First-principles data

Compound, Symmetry, System, observed, Functional, Remark, Result
Cs2CdSe2, No. 72, -, -, r2SCAN+rVV10, -, magnetic moment 0.0 Bohr magnetons per atom
CaCl2(1 0 0) surface, No. 205, -, -, r2SCAN+rVV10, perhaps lowered by a distortion, E_surf 0.4 J/m2
Ni4In2RhSbO12, No. 146, -, -, DFT (r2SCAN), -, density 6.81 g/cc; cohesive energy (E_coh) 4.58 eV atom⁻¹; total DOS at the Fermi energy 0.185 per eV per atom
Ta3O2, No. 123, -, -, DFT (r2SCAN), -, density 13.21 g/cc; energy relative to competing phases 268 meV atom⁻¹; cohesive energy (E_coh) 7.39 eV atom⁻¹; total DOS at the Fermi energy 0.52 per eV per atom
ThNH, R-3m, (0001) surface, -, DFT (r2SCAN), -, E_surf 0.5 J/m2
Sr4BeSb2Te2, Pccm, -, -, r2SCAN+rVV10, -, formation enthalpy -1.4 eV atom⁻¹
Sr2NiO4, No. 62, -, -, DFT (r2SCAN), -, formation enthalpy -2.1 eV atom⁻¹
GaTe, R-3m, elements: metals, -, r2SCAN+rVV10, -, minimum site-exchange energy of two unlike atoms 3.05 eV
type-I clathrate Ge(1 0 0) surface, -, -, Ge (Fd-3m): surface energy = 1.06 J/m² ({111} implied), DFT (r2SCAN), may be polar, E_surf 1.0 J/m2
ordered In1.5Al0.5O3, No. 206, -, -, "the study of doping limits (r2SCAN, against HSE06's band edges)", -, E_F − E_V at the p-type doping limit 0.85 eV
Mg12Pt8Zn5, R3m, neutral Pt vacancy, -, DFT (r2SCAN), -, vacancy-induced change in total magnetic moment 0.00 μ_B
K15CuSi16O16N16, P1, -, -, DFT (r2SCAN), -, density 3.07 g/cc; energy relative to competing phases 41 meV atom⁻¹; cohesive energy (E_coh) 5.15 eV atom⁻¹
Pb2Ge(SeO3)4, No. 14, -, -, DFT (r2SCAN), -, mean atomic volume 15 Å³ per atom
CaPd2Ga2, No. 129, -, -, DFT (r2SCAN), -, G 20 GPa; tensile modulus 55 GPa
Li2Rh2ZnAl2Si, P-4m2, (101) surface, -, DFT (r2SCAN), -, E_surf 1.1 J/m2
Lu2YC, P63mc, -, -, "a learned potential, on slabs that it relaxed and DFT didn't", -, "weighted surface energy ⟨γ⟩ from the Wulff construction (slabs optimised with an ML potential, not with DFT) 1.29 J/m2; area fraction of the dominant facet family in the Wulff shape (MLIP-relaxed slabs, no DFT relaxation) 58 %; Wulff shape flatness (MLIP-relaxed slabs, no DFT relaxation) 1.19; elongation of the equilibrium crystal shape from slabs relaxed with a machine-learned potential rather than DFT 1; equilibrium morphology sphericity (slabs optimised by ML potential, not by DFT) 0.92"
TaW2Pd, No. 131, -, -, DFT (r2SCAN), -, mean atomic volume 16 Å³ per atom
NaZrNbSi2As2, No. 25, spin-restricted, -, DFT (r2SCAN), -, density 4.95 g/cc; cohesive energy (E_coh) 4.73 eV atom⁻¹; total DOS at the Fermi energy 0.244 per eV per atom
Ni16Pt16Ge6Si24BAs, No. 1, -, -, DFT (r2SCAN), -, B_0 176 GPa
Ti2ZnBi, No. 123, -, -, DFT (r2SCAN), -, density 8.17 g/cc; cohesive energy (E_coh) 3.31 eV atom⁻¹; total DOS at the Fermi energy 0.642 per eV per atom
Mg8Hg7RuSe8S7Cl, No. 8, -, -, r2SCAN+rVV10, -, density 5.26 g/cc; energy relative to competing phases 213 meV atom⁻¹; cohesive energy (E_coh) 3.03 eV atom⁻¹
AlSb(21-30) surface, No. 186, -, -, DFT (r2SCAN), -, E_surf 0.7 J/m2
RuIr2Zn9(10-12) surface, No. 164, -, -, DFT (r2SCAN), -, E_surf 1.2 J/m2
AgBi, No. 51, spin-restricted, "AgBi (phase not stated): band gap = 0 eV (a metal, no gap)", r2SCAN+rVV10, -, calculated electronic band gap 0.0 eV
scheelite-type CaZnF4(1 1 2) surface, -, -, -, DFT (r2SCAN), -, E_surf 0.6 J/m2
Mg5Nb4O15, No. 147, -, -, DFT (r2SCAN), -, B_0 182 GPa
orthorhombic AgAlO2, -, -, volume = 12.73 Å³/atom (diffraction), hybrid DFT (HSE06), -, mean atomic volume 13 Å³ per atom
Na2ThOs4Si2P2, P4/nmm, -, -, DFT (r2SCAN), the magnetic order is undecided, magnetic moment 0.0 Bohr magnetons per atom
Zr4N5, No. 87, -, -, "a learned potential, on a structure that the potential relaxed and DFT didn't", -, "MLIP-relaxed volume (no DFT relaxation) 12.84 Å³ per atom; MLFF formation energy E_form of the MLFF-optimised structure without DFT re-optimisation -1.684 eV atom⁻¹; ΔE_MLIP vs. competing phases (MLIP-relaxed, not DFT-relaxed) 59 meV atom⁻¹"
SrCu2SiSe4, I-42m, -, -, DFT (r2SCAN), -, density 5.06 g/cc; energy relative to competing phases 47 meV atom⁻¹; cohesive energy (E_coh) 3.88 eV atom⁻¹
Mg2Zr3N5, No. 65, -, -, DFT (r2SCAN), -, mean atomic volume 12 Å³ per atom
Pd4Hg5Sb(0 1 0) surface, No. 65, -, -, RPBE, relaxed again to a b axis 6% longer than its try's, adsorption energy of OOH calculated with the RPBE functional 4.05 eV